{"formula": "Al2 B6 Sc1", "sg": "P6/mmm", "case": "(0001) face", "xc": "DFT-r2SCAN", "surface energy σ [J m⁻²]": 1.61}
{"formula": "Si2TeSe", "sg": "Pm", "case": "wavelength: 633, thickness: 10", "xc": "DFT-PBEsol", "CIE b*": 10, "CIELAB chroma C*ab": 10, "solar absorptivity of a planar surface [%]": 28, "visible light transmission (VLT) at 10 nm film thickness [%]": 15, "width of the hyperbolic energy window [eV]": 0.00, "ΔR between polarizations at 633 nm [points]": 2}
{"formula": "MgMoN2", "sg": "P63/mmc", "xc": "DFT-r2SCAN", "largest principal value of the r2SCAN BTE lattice thermal conductivity tensor at room temperature [W/m·K]": 67.25}
{"formula": "luzonite Cu3AsS4", "xc": "DFT-r2SCAN", "E_form [eV per atom]": -0.29, "measured": "Cu3AsS4 (Pmn21): formation enthalpy = -0.2231 eV/atom (powder, 298 K, EMF)"}
{"formula": "CdSnSe", "sg": "Cmme", "xc": "r2SCAN+rVV10", "width of the hyperbolic energy window [eV]": 0.00, "CIELAB chroma C*ab": 3, "lightness L*": 83.3, "a*": -2, "CIE b*": -2, "lowest principal plasma energy [eV]": 4.05}
{"formula": "Au2 Hg1 In2 Sn1", "sg": "R3m", "xc": "DFT-r2SCAN", "shear elastic modulus [GPa]": 14, "Young's modulus E [GPa]": 40}
{"formula": "Ge2 Ni1 Y3 Zn3", "sg": "P-62m", "xc": "anisotropic Eliashberg theory in r2SCAN", "anisotropic Eliashberg Tc (r2SCAN, with any spin-orbit correction) [K]": 0.2}
{"formula": "Au2 O3 Si1", "sg": "Cmcm", "xc": "DFT-r2SCAN", "shear elastic modulus [GPa]": 29, "Young's modulus E [GPa]": 73}
{"formula": "C2 Ga1 Nb3", "sg": "P63/mmc", "case": "(10-10) face", "xc": "DFT-r2SCAN", "vacuum work function [eV]": 3.93}
{"formula": "Ba6 Hf1 O8", "sg": "Fm-3m", "case": "(410) face", "xc": "DFT-r2SCAN", "surface energy σ [J m⁻²]": 0.58}
{"formula": "C3 Cr2 Nb2", "sg": "Cmcm", "xc": "DFT-r2SCAN", "density [g/cm3]": 7.14, "energy relative to competing phases [meV/atom]": 183, "cohesive energy Ec [eV per atom]": 6.28, "D(EF) [per eV per atom]": 0.38}
{"formula": "As1 Cu8", "sg": "I4/mmm", "case": "(411) face", "xc": "DFT-r2SCAN", "surface energy σ [J m⁻²]": 1.34}
{"formula": "Ca2 Ga1 Si3", "sg": "Imm2", "xc": "PBEsol with the coupling to phonons", "linear specific heat coefficient [mJ/(mol K²)]": 6.79}
{"formula": "Ca2FeO3Br", "sg": "P4/nmm", "xc": "DFT-r2SCAN", "E_form [eV per atom]": -2.52}
{"formula": "Ge3 Pt2", "sg": "Pnma", "xc": "DFT-r2SCAN", "shear elastic modulus [GPa]": 64, "Young's modulus E [GPa]": 165}
{"formula": "Cd1 In2 P4 Sn1", "sg": "I-42m", "case": "temperature: 300, bands: hse06, carriers: holes, doping: 19", "xc": "perturbation theory (r2SCAN)", "electronic dielectric constant supplied to AMSET": 10.1}